Calculated properties

Task: estimate the DFT-LDA result for Cs3RbO2 [P-4m2].
Answer: calculated minimum direct band gap 2.030 eV

Task: estimate the DFT (PBEsol) result for ZrV2Te4 [C2/m].
Answer: volume 24 Å³ per atom

Task: estimate the HSE06+D3(BJ) result for C3H5NSe2 [P-1].
Answer: electron band mass 3.00 m0

Q: What does r2SCAN meta-GGA give for Mg2SnBeSe4 [C2/m]?
A: The volume is 21 Å³ per atom.

Q: What does HSE06 hybrid DFT give for InGaAlSb3 [Cm] (+1.5% uniaxial strain parallel to [001])?
A: The calculated band gap Eg is 1.0 eV.

Task: estimate the DFT (PBEsol) result for Sr2LiAuO4 [P4/mmm].
Answer: elastic Debye temperature θD 381.3 K

Task: estimate the HSE06 hybrid DFT result for LuInPbCl6 [P312].
Answer: density ρ 3.818 g/cm³, mean NN distance 2.714 Å, lattice constant a 7.255 Å, lattice parameter c 6.771 Å and avg. NN distance at the Lu site (6 neighbors) 2.609 Å

Q: What does vdW-DF-cx give for Co3Sb [Pm-3m] (remark: without LO-TO splitting)?
A: The highest phonon wavenumber at q = 0 (without LO–TO splitting) is 282 cm-1.

Task: estimate the HSE06 hybrid DFT result for CaTiPb2O6 [F-43m] (lattice fixed to that of CaZrPb2O6).
Answer: median optical excitation energy 6.766 eV

Q: What does SCAN+rVV10 give for Cs2NaRuC6N6 [Fm-3m]?
A: The net spin moment is 0.1 μ_B/atom.

Q: What does PET-OMat-S (machine-learned potential) give for B2Al2AsSb3 [Fmm2] (remark: without LO-TO splitting)?
A: The highest phonon wavenumber at q = 0 (without LO–TO splitting) is 525 cm-1.

Task: estimate the TASK result for SiH3Cl [Cmc21].
Answer: calculated band gap Eg 7.9 eV

Task: estimate the HSE06 hybrid DFT result for Ca3SiO [Imma].
Answer: volume 21 Å³ per atom
In experiments on Ca3SiO (Pnma), the volume is 20.98 Å³/atom (diffraction).

Q: What does DFT (PBEsol) give for tetragonal calcium titanium oxide (shear strain of +1.5% between the [100] and [001] directions)?
A: The calculated minimum direct band gap is 2.366 eV.
Experiment gives unstrained CaTiO3 (orthorhombic perovskite, Pnma) a smallest direct gap of 3.5 eV (Gamma-Gamma, approximate).

Task: estimate the AM05 result for Ba4Zr3TiO12 [P4/mmm] (pressurized to 2 GPa).
Answer: electron band mass 0.70 m0

Task: estimate the DFT (PBEsol) result for ZnInSiN3 [Cc] (lattice fixed to that of ZnInGeN3).
Answer: harmonic mean of the directional hole effective masses 0.810 m0